| crystal | symmetry | case | experiment | functional | remark | result |
|---|---|---|---|---|---|---|
| CuS3SnY | P2_1/m, no. 11 | +1.5% (001) biaxial strain | - | HSE06 | - | volume 23 Å³ per atom |
| AgAu2Ba4Bi | R3m, no. 160 | R3m chemical order, 75% hetero-pairs | - | HSE06 | - | density of states within about 0.4 eV of the Fermi level 0.517 states/eV per atom |
| Br6SbSnTl | P312, no. 149 | - | - | PET-OMAD-S (machine-learned potential) | - | bulk modulus 15 GPa |
| GaHf2Si2 | Immm, no. 71 | - | - | PBEsol | - | volume 16 Å³ per atom |
| CO2 | C2/c, no. 15 | - | CO2 (Pa-3): volume 14.82 Å³/atom (150 K, diffraction) | r²SCAN+D3(BJ) | doubtful | volume 15 Å³ per atom |
| TiMnCoGa | F-43m | - | - | LDA | - | Poisson's ratio (Hill average) 0.297; longitudinal speed of sound in a polycrystal 6.673 km/s; transverse speed of sound in a polycrystal 3.586 km/s; elastic Debye temperature 523.9 K |
| monoclinic ZrO2 | P21/c | +2.25% shear strain between [100] and [010] | unstrained ZrO2 (P21/c): band gap 5.5 eV | MN15 | - | calculated band gap 7.0 eV |
| CoIrTa | P6_3/mmc, no. 194 | - | - | HSE06 | - | elastic Debye temperature 407.7 K |
| C6H11NO2 | P-1, no. 2 | uniaxial [010] strain of +1% | - | r²SCANh | doubtful: a label or description may not fit the structure that was computed | calculated smallest direct gap 6.263 eV |
| HfLiNO | Pmmn, no. 59 | - | - | TASK | doubtful | hole mass (harmonic mean over directions) 0.417 m_e |
| BrFeKO6 | P312, no. 149 | at 5 GPa | - | LDA | - | largest spin moment on one atom 1.608 μB |
| HgS3SeZn3 | P3m1, no. 156 | - | - | PBEsol | doubtful: the gap is so narrow that the bands may be crossed or inverted | calculated band gap 0.1 eV |
| Hf4C3 | R-3m | - | - | PBEsol | - | density of states within about 0.2 eV of the Fermi level 0.348 states/eV per atom; shear modulus (Hill average) 111.0 GPa; Young's modulus (Hill average) 277.5 GPa; elastic constant C11 418.8 GPa; elastic constant C12 89.18 GPa; elastic constant C13 76.47 GPa |
| AsBaCdF | P4/nmm, no. 129 | uniaxial [001] strain of +1.5% | - | HSE06 | - | calculated smallest direct gap 1.753 eV; hole mass (harmonic mean over directions) 0.413 m_e |
| Al5CoNi2 | Imm2, no. 44 | - | - | SevenNet-l3i5 (machine-learned potential) | - | energy of formation -0.4 eV per atom |
| AgSn | Pm-3m, no. 221 | - | - | LDA | - | volume 21 Å³ per atom |
| vacancy-ordered double perovskite Cl6PtRb2 | - | +1% (001) biaxial strain | - | r2SCAN | doubtful | hole mass (harmonic mean over directions) 2.782 m_e |
| m-LaNbO4 | - | - | band gap 4.35 eV (monoclinic fergusonite, powder, UV-vis diffuse reflectance) | r²SCAN+D3(BJ)-ATM+SOC | - | calculated smallest direct gap 4.490 eV |
| Co4Ga2MgTa | P4/mmm, no. 123 | uniaxial [110] strain of +2.25% | - | r2SCAN | - | mean transverse strain -0.815 % |
| TaCu | Cmcm | - | - | PBEsol | - | bulk modulus 193 GPa |
| hexagonal Pd2Si | - | - | - | LDA | - | density of states within about 0.2 eV of the Fermi level 0.203 states/eV per atom |
| Nb7Ta | Immm, no. 71 | - | - | r2SCAN | - | density 9.575 g/cm³; mean distance to the nearest neighbour 2.854 Å; lattice constant a 3.303 Å; lattice constant b 4.670 Å; lattice constant c 18.69 Å; mean distance from the Nb site to its first shell of neighbours 2.938 Å |
| spinel CdIn2O4 | Fd-3m, no. 227 | at 4 GPa | - | DD-r²SCANH | - | calculated smallest direct gap 3.380 eV |
| HfZr3O8 | I-42m | +1.5% biaxial strain in the (100) plane, other dimensions held | - | PBEsol | - | median energy of the optical transitions 7.987 eV; energy relative to the unstrained cell 6.277 meV/atom; mean in-plane stress, positive in tension 6.312 GPa |